| compound | space group | case | theory | remark | result | experiment |
|---|---|---|---|---|---|---|
| tetragonal AgCuInGaTe4 | I-4, No. 82 | - | DFT-HSE06 | - | κ_L along the highest-κ_L direction (BTE, HSE06, 300 K) 3.81 W m⁻¹ K⁻¹ | - |
| rhombohedral MgHgTe2 | R3m, No. 160 | - | DFT-HSE06 | - | κ_L along the highest-κ_L direction (BTE, HSE06, 300 K) 2.79 W m⁻¹ K⁻¹ | - |
| BaLaSmCuO5 | Cmmm | temperature: 300 | DFT-HSE06 | without scattering by spins | κ_L along the highest-κ_L direction (BTE, HSE06, 300 K) 2.93 W m⁻¹ K⁻¹; HSE06-BTE average κ_lat at 300 K with no isotope scattering 2.57 W m⁻¹ K⁻¹; κ_ph(300 K) along a from HSE06 Boltzmann transport calculations 2.46 W m⁻¹ K⁻¹; lattice thermal conductivity κ_b at 300 K from HSE06 BTE calculations 2.30 W m⁻¹ K⁻¹; HSE06 κ_ph(300 K) along the crystallographic c axis from the Peierls–Boltzmann equation 2.93 W m⁻¹ K⁻¹ | - |
| pseudobrookite-type Sc2TiO5 | - | temperature: 300 | DFT-HSE06 | - | κ_L along the highest-κ_L direction (BTE, HSE06, 300 K) 9.78 W m⁻¹ K⁻¹; HSE06-BTE average κ_lat at 300 K with no isotope scattering 9.42 W m⁻¹ K⁻¹; HSE06-BTE ratio of four-phonon to total scattering for heat-conducting modes at T = 300 K 7.1 %; phonon MFP at 50% of cumulative κ_L at 300 K from the HSE06 Boltzmann transport equation 40.4 nm; κ_ph(300 K) along a from HSE06 Boltzmann transport calculations 9.71 W m⁻¹ K⁻¹; lattice thermal conductivity κ_b at 300 K from HSE06 BTE calculations 8.73 W m⁻¹ K⁻¹ | - |
| trigonal SrCa2O3 | P-3m1, No. 164 | temperature: 300 | DFT-HSE06 | - | κ_L along the highest-κ_L direction (BTE, HSE06, 300 K) 9.15 W m⁻¹ K⁻¹; HSE06-BTE average κ_lat at 300 K with no isotope scattering 8.76 W m⁻¹ K⁻¹; HSE06-BTE ratio of four-phonon to total scattering for heat-conducting modes at T = 300 K 6.9 %; phonon MFP at 50% of cumulative κ_L at 300 K from the HSE06 Boltzmann transport equation 29.2 nm; κ_ph(300 K) along a from HSE06 Boltzmann transport calculations 9.15 W m⁻¹ K⁻¹; lattice thermal conductivity κ_b at 300 K from HSE06 BTE calculations 9.15 W m⁻¹ K⁻¹ | - |
| cubic AgAl5S8 | F-43m, No. 216 | temperature: 300 | DFT-HSE06 | - | κ_L along the highest-κ_L direction (BTE, HSE06, 300 K) 3.23 W m⁻¹ K⁻¹; HSE06-BTE average κ_lat at 300 K with no isotope scattering 3.25 W m⁻¹ K⁻¹; HSE06-BTE ratio of four-phonon to total scattering for heat-conducting modes at T = 300 K 6.9 %; phonon MFP at 50% of cumulative κ_L at 300 K from the HSE06 Boltzmann transport equation 24.5 nm; κ_ph(300 K) along a from HSE06 Boltzmann transport calculations 3.23 W m⁻¹ K⁻¹; lattice thermal conductivity κ_b at 300 K from HSE06 BTE calculations 3.23 W m⁻¹ K⁻¹ | - |
| chalcopyrite AgAlS2 | I-42d, No. 122 | temperature: 300 | HSE06+D3 | - | κ_L along the highest-κ_L direction (BTE, HSE06, 300 K) 1.42 W m⁻¹ K⁻¹; HSE06-BTE average κ_lat at 300 K with no isotope scattering 1.36 W m⁻¹ K⁻¹; HSE06-BTE ratio of four-phonon to total scattering for heat-conducting modes at T = 300 K 32.0 %; phonon MFP at 50% of cumulative κ_L at 300 K from the HSE06 Boltzmann transport equation 6.9 nm; κ_ph(300 K) along a from HSE06 Boltzmann transport calculations 1.42 W m⁻¹ K⁻¹; lattice thermal conductivity κ_b at 300 K from HSE06 BTE calculations 1.42 W m⁻¹ K⁻¹ | - |
| BaY2F8 | C2/m | temperature: 300 | DFT-HSE06 | - | κ_L along the highest-κ_L direction (BTE, HSE06, 300 K) 2.81 W m⁻¹ K⁻¹; HSE06-BTE average κ_lat at 300 K with no isotope scattering 2.33 W m⁻¹ K⁻¹; HSE06-BTE ratio of four-phonon to total scattering for heat-conducting modes at T = 300 K 12.0 %; phonon MFP at 50% of cumulative κ_L at 300 K from the HSE06 Boltzmann transport equation 5.2 nm; κ_ph(300 K) along a from HSE06 Boltzmann transport calculations 2.52 W m⁻¹ K⁻¹; lattice thermal conductivity κ_b at 300 K from HSE06 BTE calculations 2.01 W m⁻¹ K⁻¹ | thermal conductivity = 3.5 W/(m K) (monoclinic, 300 K) |
| BaY2O4 | Pnma | temperature: 300 | DFT-HSE06 | - | κ_L along the highest-κ_L direction (BTE, HSE06, 300 K) 8.13 W m⁻¹ K⁻¹; HSE06-BTE average κ_lat at 300 K with no isotope scattering 4.99 W m⁻¹ K⁻¹; HSE06-BTE ratio of four-phonon to total scattering for heat-conducting modes at T = 300 K 5.5 %; phonon MFP at 50% of cumulative κ_L at 300 K from the HSE06 Boltzmann transport equation 26.5 nm; κ_ph(300 K) along a from HSE06 Boltzmann transport calculations 3.69 W m⁻¹ K⁻¹; lattice thermal conductivity κ_b at 300 K from HSE06 BTE calculations 8.13 W m⁻¹ K⁻¹ | thermal conductivity = 3.9 W/(m K) (polycrystal, 88% dense, 298 K, laser flash with Neumann-Kopp heat capacity) |
| chalcopyrite CdSiAs2 | - | temperature: 300 | DFT-HSE06 | - | κ_L along the highest-κ_L direction (BTE, HSE06, 300 K) 8.74 W m⁻¹ K⁻¹; HSE06-BTE average κ_lat at 300 K with no isotope scattering 8.56 W m⁻¹ K⁻¹; HSE06-BTE ratio of four-phonon to total scattering for heat-conducting modes at T = 300 K 13.0 %; phonon MFP at 50% of cumulative κ_L at 300 K from the HSE06 Boltzmann transport equation 267.8 nm; κ_ph(300 K) along a from HSE06 Boltzmann transport calculations 8.74 W m⁻¹ K⁻¹; lattice thermal conductivity κ_b at 300 K from HSE06 BTE calculations 8.74 W m⁻¹ K⁻¹ | - |
| ilmenite ZnSnO3 | - | - | DFT-HSE06 | - | κ_L along the highest-κ_L direction (BTE, HSE06, 300 K) 7.25 W m⁻¹ K⁻¹; relative increase in HSE06 κ_ph at T = 300 K with all elements monoisotopic 1.06 % | - |
| triclinic Ca2PbSi3O9 | P-1, No. 2 | - | DFT-HSE06 | - | κ_L along the highest-κ_L direction (BTE, HSE06, 300 K) 2.17 W m⁻¹ K⁻¹ | - |
| AgIn2SbTe2 | I-4m2 | - | DFT-HSE06 | - | κ_L along the highest-κ_L direction (BTE, HSE06, 300 K) 3.53 W m⁻¹ K⁻¹; relative increase in HSE06 κ_ph at T = 300 K with all elements monoisotopic 0.39 % | - |
| cubic In3GaSb4 | P-43m, No. 215 | temperature: 300 | DFT-HSE06 | k-mesh untested | κ_L along the highest-κ_L direction (BTE, HSE06, 300 K) 13.55 W m⁻¹ K⁻¹; HSE06-BTE average κ_lat at 300 K with no isotope scattering 13.63 W m⁻¹ K⁻¹; κ_ph(300 K) along a from HSE06 Boltzmann transport calculations 13.55 W m⁻¹ K⁻¹; lattice thermal conductivity κ_b at 300 K from HSE06 BTE calculations 13.55 W m⁻¹ K⁻¹; HSE06 κ_ph(300 K) along the crystallographic c axis from the Peierls–Boltzmann equation 13.55 W m⁻¹ K⁻¹ | - |
| kesterite-type Cu2ZnSnS4 | - | temperature: 300 | DFT-HSE06 | - | κ_L along the highest-κ_L direction (BTE, HSE06, 300 K) 9.04 W m⁻¹ K⁻¹; HSE06-BTE average κ_lat at 300 K with no isotope scattering 8.65 W m⁻¹ K⁻¹; HSE06-BTE ratio of four-phonon to total scattering for heat-conducting modes at T = 300 K 17.4 %; phonon MFP at 50% of cumulative κ_L at 300 K from the HSE06 Boltzmann transport equation 257.1 nm; κ_ph(300 K) along a from HSE06 Boltzmann transport calculations 8.35 W m⁻¹ K⁻¹; lattice thermal conductivity κ_b at 300 K from HSE06 BTE calculations 8.35 W m⁻¹ K⁻¹ | thermal conductivity = 5.1 W/(m K) (single crystal, 295 K, 3-omega method) |
| orthorhombic Li2GeO3 | Cmc2_1, No. 36 | - | DFT-HSE06 | - | κ_L along the highest-κ_L direction (BTE, HSE06, 300 K) 14.12 W m⁻¹ K⁻¹ | - |
| La2SiO5 | P21/c | - | DFT-HSE06 | - | κ_L along the highest-κ_L direction (BTE, HSE06, 300 K) 3.46 W m⁻¹ K⁻¹ | - |
| Sc4TeS5 | C2/m | temperature: 300 | DFT-HSE06 | - | κ_L along the highest-κ_L direction (BTE, HSE06, 300 K) 6.89 W m⁻¹ K⁻¹; HSE06-BTE average κ_lat at 300 K with no isotope scattering 4.28 W m⁻¹ K⁻¹; HSE06-BTE ratio of four-phonon to total scattering for heat-conducting modes at T = 300 K 7.1 %; phonon MFP at 50% of cumulative κ_L at 300 K from the HSE06 Boltzmann transport equation 25.3 nm; κ_ph(300 K) along a from HSE06 Boltzmann transport calculations 3.51 W m⁻¹ K⁻¹; lattice thermal conductivity κ_b at 300 K from HSE06 BTE calculations 6.89 W m⁻¹ K⁻¹ | - |
| cubic La2Zr2O7 | Fd-3m, No. 227 | - | DFT-HSE06 | - | κ_L along the highest-κ_L direction (BTE, HSE06, 300 K) 2.10 W m⁻¹ K⁻¹ | - |
| MgCd3Se4 | P-43m | - | DFT-HSE06 | - | κ_L along the highest-κ_L direction (BTE, HSE06, 300 K) 6.32 W m⁻¹ K⁻¹ | - |
| monoclinic YCu2ScTe4 | P2/m, No. 10 | - | DFT-HSE06 | - | κ_L along the highest-κ_L direction (BTE, HSE06, 300 K) 2.23 W m⁻¹ K⁻¹ | - |
| triclinic GeAsS | P-1, No. 2 | temperature: 300 | HSE06+D3 | - | κ_L along the highest-κ_L direction (BTE, HSE06, 300 K) 16.12 W m⁻¹ K⁻¹; HSE06-BTE average κ_lat at 300 K with no isotope scattering 8.54 W m⁻¹ K⁻¹; HSE06-BTE ratio of four-phonon to total scattering for heat-conducting modes at T = 300 K 11.7 %; phonon MFP at 50% of cumulative κ_L at 300 K from the HSE06 Boltzmann transport equation 49.1 nm; κ_ph(300 K) along a from HSE06 Boltzmann transport calculations 6.68 W m⁻¹ K⁻¹; lattice thermal conductivity κ_b at 300 K from HSE06 BTE calculations 16.10 W m⁻¹ K⁻¹ | - |
| cubic ZnSc2Se4 | Fd-3m, No. 227 | temperature: 300 | DFT-HSE06 | - | κ_L along the highest-κ_L direction (BTE, HSE06, 300 K) 6.55 W m⁻¹ K⁻¹; HSE06-BTE average κ_lat at 300 K with no isotope scattering 6.66 W m⁻¹ K⁻¹; HSE06-BTE ratio of four-phonon to total scattering for heat-conducting modes at T = 300 K 8.4 %; phonon MFP at 50% of cumulative κ_L at 300 K from the HSE06 Boltzmann transport equation 76.8 nm; κ_ph(300 K) along a from HSE06 Boltzmann transport calculations 6.55 W m⁻¹ K⁻¹; lattice thermal conductivity κ_b at 300 K from HSE06 BTE calculations 6.55 W m⁻¹ K⁻¹ | - |
| tetragonal BaTi2Nb2O6 | I4/mmm, No. 139 | temperature: 300 | DFT-HSE06 | without scattering by electrons; metallic, and in good metals electrons carry most of the heat; the lattice part leaves out scattering by electrons, so may be too high | κ_L along the highest-κ_L direction (BTE, HSE06, 300 K) 7.18 W m⁻¹ K⁻¹; HSE06-BTE average κ_lat at 300 K with no isotope scattering 6.45 W m⁻¹ K⁻¹; κ_ph(300 K) along a from HSE06 Boltzmann transport calculations 7.18 W m⁻¹ K⁻¹; lattice thermal conductivity κ_b at 300 K from HSE06 BTE calculations 7.18 W m⁻¹ K⁻¹; HSE06 κ_ph(300 K) along the crystallographic c axis from the Peierls–Boltzmann equation 4.84 W m⁻¹ K⁻¹ | - |